Simulation summary

## V₇Cr₂Ni₆ [P2/m, No. 10]
PBE results
mean atomic volume: 12 Å^3/atom

## In₄Ga₂As₃Sb₃ [C2, No. 5]
PBEsol results
mean atomic volume: 29 Å^3/atom

## pyrochlore Y₂Hf₂O₇ [Fd-3m, No. 227], pressurized to 8 GPa
SevenNet-0 (machine-learned potential) results
mean atomic volume: 13 Å^3/atom

## YScAlN3 [Imm2], +2.4% biaxial strain in the (001) plane
PET-MAD-S 1.6 (machine-learned potential) results
mean atomic volume: 12 Å^3/atom

## Pb₂SnTiO₆ [Fm-3m, No. 225], pressurized to 3 GPa
PBEsol results
mean atomic volume: 13 Å^3/atom

## KSrHfBiO₆ [F-43m, No. 216]
PBEsol results
mean atomic volume: 14 Å^3/atom

## ZrCu₂Cd [Fm-3m, No. 225]
PBEsol results
mean atomic volume: 16 Å^3/atom

## wurtzite SiGe [P63mc]
rSCAN results
mean atomic volume: 21 Å^3/atom

## Sr₃CaSe₄ [Cmmm, No. 65], (001) plane strained biaxially by -1.6%
PBE results
mean atomic volume: 29 Å^3/atom

## MgGeN₂ [I-42d, No. 122]
LDA results
mean atomic volume: 11 Å^3/atom

## CoIrSi4 [R-3m]
PET-OMat-S (machine-learned potential) results
mean atomic volume: 14 Å^3/atom

## BaPt₂S₃ [P4₁2₁2, No. 92], (001) plane strained biaxially by -1.6%
PET-OMAD-S (machine-learned potential) results
mean atomic volume: 23 Å^3/atom
measured: unstrained BaPt2S3 (P41212): volume = 23.55 Å³/atom (diffraction)

## NaNbS₂ [P6₃/mmc, No. 194], (10-10) plane strained biaxially by +3%
PET-OMAD-S (machine-learned potential) results
mean atomic volume: 18 Å^3/atom
measured: unstrained NaNbS2 (P63/mmc): volume = 17.81 Å³/atom (diffraction)

## WMoSe₂Te₂ [Imm2, No. 44], +3% [001] uniaxial strain
PET-OMat-S+D3(BJ) (machine-learned potential) results
mean atomic volume: 23 Å^3/atom

## RbLiTa2O6 [Pmm2]
LDA results
mean atomic volume: 13 Å^3/atom

## HfSnO₄ [Cmmm, No. 65], (100) plane strained biaxially by +0.8%
LDA results
mean atomic volume: 12 Å^3/atom

## SnSiTe [P4/nmm, No. 129], (001) plane strained biaxially by +2.4%
rVV10 results
mean atomic volume: 27 Å^3/atom

## Ge₆SiC₅ [Cm, No. 8], pressurized to 12 GPa
r2SCAN results
mean atomic volume: 12 Å^3/atom

## Ca₂SnO₄ [Pbam, No. 55]
PBEsol results
mean atomic volume: 13 Å^3/atom
measured: volume = 13.02 Å³/atom (diffraction)

## PtAu [P4/mmm]
EAM (force field) results
mean atomic volume: 17 Å^3/atom

## TaNb₃C₄ [Pmmm, No. 47], +1.5% [001] uniaxial strain
MACE-MPA-0 (machine-learned potential) results
mean atomic volume: 11 Å^3/atom

## Cd₂SSe [Cc, No. 9]
PBE+D3(BJ) results
mean atomic volume: 27 Å^3/atom

## Ge₃Si₇ [Imm2, No. 44]
PET-MAD-S 1.6 (machine-learned potential) results
mean atomic volume: 21 Å^3/atom

## Pb₃SnTi₂O₉ [Cmmm, No. 65], pressurized to 1.5 GPa
PET-OMat-S (machine-learned potential) results
mean atomic volume: 13 Å^3/atom